Task: estimate the RPBE result for β-Si3N4 (P = 5 GPa).
Answer: calculated lowest direct band-gap energy E_dir 4.590 eV
As measured, Si3N4 (γ, spinel, Fd-3m) at ambient pressure has a band gap of 5.05 eV.

Q: What does PET-MAD-S 1.6 (machine-learned potential) give for a sheet of AlSb (remark: without LO-TO splitting)?
A: The ω_max(Γ) is 338 cm-1.

Q: What does GGA-PBE give for Ni4AgCuSn2 intermetallic (No. 123)?
A: The mean atomic volume is 14.5 Å³/atom.

Q: What does HSE06@PBE give for ordered CdS0.125Se0.125Te0.75 (No. 25)?
A: The calculated energy band gap is 1.14 eV.

Q: What does GGA-PBE give for the gallium aluminum arsenide Ga2AlAs3 (No. 156)?
A: The elastic stiffness constant C33 is 132.1 GPa and the elastic stiffness constant C44 is 35.76 GPa.

Task: estimate the GGA-PBE result for NbSi4C5 (No. 156).
Answer: D(E) averaged from about 0.2 eV below to about 0.2 eV above E_F 0.339 states/eV per atom

Task: estimate the GGA-PBEsol result for 3C-SiC (No. 216).
Answer: m_h* (harmonic average over directions) 0.492 m_e
In experiments on it, the hole mass is 0.45 m_e (3C).

Q: What does r²SCAN give for Cr2SbTe (P-6m2) (-2.4% biaxial strain in the (0001) plane)?
A: The mean atomic volume is 21.8 Å³/atom.

Q: What does MACE-MPA-0 (machine-learned potential) give for IrRu2Co intermetallic (No. 187)?
A: The elastic stiffness constant C44 is 147.8 GPa, the ν_H is 0.270, the isotropic aggregate V_P is 6.270 km/s, the polycrystalline shear wave velocity is 3.521 km/s and the Debye temperature from elastic wave velocities is 491.1 K.

Task: estimate the GGA-PBE result for the molybdenum titanium nitride Mo4TiN5 (No. 166) (at the lattice parameters of Zr4TiN5).
Answer: D(E) averaged from about 0.2 eV below to about 0.2 eV above E_F 0.654 states/eV per atom

Task: estimate the PET-OMAD-S (machine-learned potential) result for the aluminum tantalum carbide Al4Ta3C6 (No. 166).
Answer: elastic stiffness constant C44 145.4 GPa

Q: What does MACE-MPA-0 (machine-learned potential) give for Pb3C2Ge (No. 20)?
A: The lowest zone-center optical phonon frequency (negative if imaginary) is 49.94 cm-1.

Q: What does EAM (force field) give for CoCu intermetallic (No. 187)?
A: The mean atomic volume is 11.5 Å³/atom.

Task: estimate the GGA-PBEsol result for rocksalt MgS (No. 225).
Answer: mean atomic volume 17.4 Å³/atom
In the lab, MgS (Fm-3m) shows a volume of 17.61 Å³/atom (diffraction).

Q: What does GGA-PBE give for CO2 (No. 225)?
A: The mean atomic volume is 7.6 Å³/atom.
Experimentally, CO2 (Pa-3) has a volume of 14.82 Å³/atom (150 K, diffraction).

Task: estimate the PET-OMat-S (machine-learned potential) result for the chromium titanium hafnium nitride CrTi2HfN4 (No. 10).
Answer: compression modulus 252 GPa